DFT results

At the PBEsol level, CsLaTe<sub>2</sub> (space group R3m) shows a volume of 41.9 A^3/atom. According to LDA, Rb<sub>2</sub>LaBiS<sub>4</sub> (space group P2/m) has a volume of 28.1 A^3/atom. According to mBEEF, YAg (space group Pm-3m) has a volume of 24.0 A^3/atom. Experiment gives it a volume of 23.52 Å³/atom (diffraction). According to rSCAN, zinc-blende SiGe (space group F-43m) (-0.5% uniaxial strain along [110]) has a volume of 21.4 A^3/atom. According to HSE06, HgMg<sub>5</sub>S<sub>3</sub>Se<sub>3</sub> (space group P3m1) has a volume of 25.0 A^3/atom. According to Stillinger-Weber (force field), HgZn<sub>3</sub>Te<sub>2</sub>S<sub>2</sub> (space group Cm) has a volume of 25.3 A^3/atom. According to r²SCAN+rVV10, WRe3S6Te2 (space group P3m1) has a volume of 19.8 A^3/atom. At the r²SCAN+D3(BJ) level, Janus SnSSe (space group P3m1) (+2% uniaxial strain along [11-20]) shows a volume of 24.8 A^3/atom. At the HSE06 level, TaVGa (space group Imma) (-0.5% equibiaxial strain in (100)) shows a volume of 15.0 A^3/atom. At the PET-OMat-S (machine-learned potential) level, ScHfSb (space group P4/nmm) shows a volume of 23.1 A^3/atom. According to PBEsol, SrAu<sub>2</sub>Zn (space group R-3m) has a volume of 22.8 A^3/atom. At the r2SCAN level, Mo2RuIr5Al4 (space group I4/mmm) (+0.8% uniaxial strain along [100]) shows a volume of 13.8 A^3/atom. According to PBEsol, MoN2 (space group P63/mmc) (at 15 GPa) has a volume of 8.9 A^3/atom. According to PBEsol, K<sub>2</sub>PdF<sub>3</sub>Br (space group Amm2) has a volume of 20.0 A^3/atom. According to PBEsol, Ge2Si2C (space group R3m) has a volume of 16.7 A^3/atom. According to SOGGA11, Ta<sub>2</sub>TiW<sub>3</sub> (space group Cmmm) has a volume of 16.9 A^3/atom.